Calculated properties

Formula	Space group	System	Method	Remark	Result	observed
Sr5Se4Te	Immm	+3.6% uniaxial strain along [001], other dimensions held	GGA-PBEsol	-	strain energy per atom 9.131 meV per atom; uniaxial tensile stress (negative in compression) 2.533 GPa	-
B19 AuTi	-	-1% biaxial strain parallel to (100)	GGA-PBEsol	without LO-TO splitting	highest optical phonon frequency at Γ 240 cm^-1	-
ScCsS2	P6_3/mmc	at 6 GPa	r²SCAN	-	relative volume change -9.233 %	-
PbCa3S4	P4/mmm	-	HSE	-	calculated electronic band gap 1.68 eV	-
SnCSi6	Pmm2	-	HSEsol	-	calculated Vickers hardness (empirical relation) 9.841 GPa; longitudinal wave speed cL in a polycrystal 7.399 km/s; transverse sound velocity vt of the polycrystalline aggregate 4.361 km/s; Debye temperature (elastic) 547.7 K	-
Al3PtNi2	Cmmm	constrained to the Ni2CuAl3 lattice	MACE-MPA-0 (machine-learned potential)	without LO-TO splitting	highest optical phonon frequency at Γ 387 cm^-1	-
Li3AgSn2O6	P21	-	r²SCAN	-	formation energy -1.54 eV per atom	-
AgAlSiS4	I-4	-	GGA-PBEsol	-	volume 21.4 Å^3/atom	-
Al2S3	Cc	-	GGA-PBEsol	-	static relative permittivity 9.4	-
Cr2MnMo3V6	Cmmm	-	r²SCAN	-	average DOS within approximately ±0.4 eV of the Fermi level 0.761 states/eV per atom; Hill shear modulus 72.87 GPa; Young's modulus E in the Hill approximation 198.3 GPa; maximum phonon frequency at Γ (simulation cell) 338.2 cm^-1; mixing enthalpy with respect to P4/mmm V2MoCr and P4/mmm V2MoMn -6.126 meV per atom; ν_VRH 0.361	-
cubic perovskite ZnRbF3	-	-	PET-MAD-S 1.6 (machine-learned potential)	-	formation energy -2.84 eV per atom	-
AlAs	-	ε_[110] = +3%, uniaxial	LAK	-	strain energy per atom 7.761 meV per atom; uniaxial tensile stress (negative in compression) 3.481 GPa	-
NiSrSO6	P312	-	LDA	-	single-crystal elastic constant C13 78.04 GPa; single-crystal elastic constant C33 187.6 GPa; single-crystal elastic constant C44 56.70 GPa; ν_VRH 0.293; longitudinal wave speed cL in a polycrystal 7.107 km/s; transverse sound velocity vt of the polycrystalline aggregate 3.845 km/s	-
ZnMg4Se5	I4/m	-	GGA-PBEsol	-	electron band mass 0.30 m_e	-
B4 MgO	-	-	DD-RSH-CAM	-	calculated electronic band gap 7.27 eV	MgO (phase not stated): band gap 7.8 eV (bulk value, approximate)
Nb5TaZr2S12	P1	-	TM	-	formation energy -1.21 eV per atom	-
Cs2NaIrO6	Fm-3m	-	GGA-PBEsol	-	formation energy -1.10 eV per atom	-
TiMg6O8	Fm-3m	ε_[001] = -1.5%, uniaxial	LDA	without LO-TO splitting	highest optical phonon frequency at Γ 671 cm^-1	-
Y2O3	P63/mmc	-	HSE	-	volume 15.1 Å^3/atom	Y2O3 (Ia-3): volume 15.07 Å³/atom (298 K, diffraction)
CuZnBa	P-6m2	constrained to the BaAuCu lattice	r²SCAN+D3(BJ)-ATM	-	c-axis resistivity–mean free path product 14.89 10⁻¹⁶ Ω m²	-
SnAl2Te	I-42d	-	EV93	-	electron band mass 0.20 m_e	-
Pt3Mo	I4/mmm	-	optB86b-vdW	-	volume 15.2 Å^3/atom	-
Hg3MgS2Se2	R3m	-	r²SCAN	without LO-TO splitting	highest optical phonon frequency at Γ 248 cm^-1	-
Al2GaScN4	P4mm	-	r²SCAN	doubtful	electron band mass 0.28 m_e	-
Sc2ZrCu3	P4/mmm	-	r²SCAN	-	c-axis resistivity–mean free path product 10.97 10⁻¹⁶ Ω m²	-
TiSrSb	I4/mmm	-0.5% biaxial strain parallel to (110)	GGA-PBEsol	-	volume 26.5 Å^3/atom	-
InAgAuNi	I-4m2	-	r²SCAN	doubtful: differences from other cells or methods may come from unequal k-meshes, smearings or other settings; without LO-TO splitting	highest optical phonon frequency at Γ 169 cm^-1	-
InGaMo2O8	P-3m1	-	TM	-	formation energy -1.78 eV per atom	-
HgCd4STe4	R3m	-	GGA-PBEsol	-	lowest q = 0 optical phonon frequency ν_opt (minus sign if imaginary) 18.47 cm^-1	-
TaNiGa	F-43m	+1% biaxial strain in the (001) plane	optB88-vdW	-	strain energy per atom 2.775 meV per atom; average in-plane stress (σxx + σyy)/2 (tensile > 0) 2.841 GPa	-
Lu3TeS2	P-3m1	-	HSE	-	volume 21.9 Å^3/atom	-
ZnCs2GeTe4	I-42m	-	GGA-PBEsol	-	single-crystal elastic constant C13 7.18 GPa; single-crystal elastic constant C33 56.23 GPa; single-crystal elastic constant C44 6.57 GPa; ν_VRH 0.298; longitudinal wave speed cL in a polycrystal 2.360 km/s; transverse sound velocity vt of the polycrystalline aggregate 1.267 km/s	-